{"formula": "Al2SrBaAs2", "sg": "Pm, #6", "xc": "MACE-MPA-0 (machine-learned potential)", "minimum optical phonon frequency ω_min at the Γ point (imaginary modes negative) [cm-1]": 66.14}
{"formula": "VRh3", "sg": "Pm-3m", "case": "+2.4% uniaxial strain along [001]", "xc": "PBE", "calculated bandgap [eV]": 0.0}
{"formula": "Hg2SnCdSe4", "sg": "Pmmm, #47", "xc": "r2SCAN", "density [g/cm3]": 8.108, "mean nearest-neighbour (NN) spacing [Å]": 2.871, "a-axis lattice constant [Å]": 4.101, "cell parameter along the b axis [Å]": 5.792, "c-axis lattice parameter [Å]": 8.175, "mean Se-site bond distance (CN = 6) [Å]": 2.896}
{"formula": "CeOCl", "sg": "P4/nmm", "xc": "revTPSS", "net magnetic moment μ [μ_B/atom]": 0.3}
{"formula": "TiTaCAl", "sg": "R3m", "case": "+1.5% uniaxial strain along [11-20]", "xc": "PBE", "c-axis lattice parameter [Å]": 21.03, "density [g/cm3]": 7.700, "mean nearest-neighbour (NN) spacing [Å]": 2.323, "distance from carbon to the closest atom in its first coordination shell [Å]": 2.105, "longest C bond length in the first coordination shell [Å]": 2.190, "average transverse strain [%]": -0.347}
{"formula": "AlScN2", "sg": "P4/mmm, #123", "xc": "PBE", "remark": "without LO-TO splitting", "highest optical phonon frequency at Γ [cm-1]": 631}
{"formula": "AuNaH2O2", "sg": "Pm, #6", "xc": "PBEsol", "longest O bond length in the first coordination shell [Å]": 0.989}
{"formula": "MoW", "sg": "R3, #146", "case": "+1% uniaxial strain along [1-100], other dimensions held", "xc": "PBE", "DOS within ~0.2 eV of E_F [states/eV per atom]": 0.424, "elastic strain energy [meV per atom]": 1.637, "uniaxial tensile stress (negative in compression) [GPa]": 4.163}
{"formula": "GeSi3O8", "sg": "Immm, #71", "case": "at 6 GPa", "xc": "PBEsol", "longest O bond length in the first coordination shell [Å]": 1.864, "dilatation ΔV/V [%]": -2.089}
{"formula": "In2YN3", "sg": "Immm, #71", "case": "+0.8% biaxial strain in the (001) plane", "xc": "HSE06@PBE", "calculated bandgap [eV]": 1.1}
{"formula": "NbInC2", "sg": "P63mc, #186", "xc": "vdW-DF-C09", "remark": "doubtful", "electron band mass [m₀]": 0.62}
{"formula": "chalcopyrite AgInSe2", "sg": "I-42d", "xc": "PBE", "cell volume per atom [Å³ per atom]": 29, "lab value": "volume 27.00 Å³/atom (diffraction)"}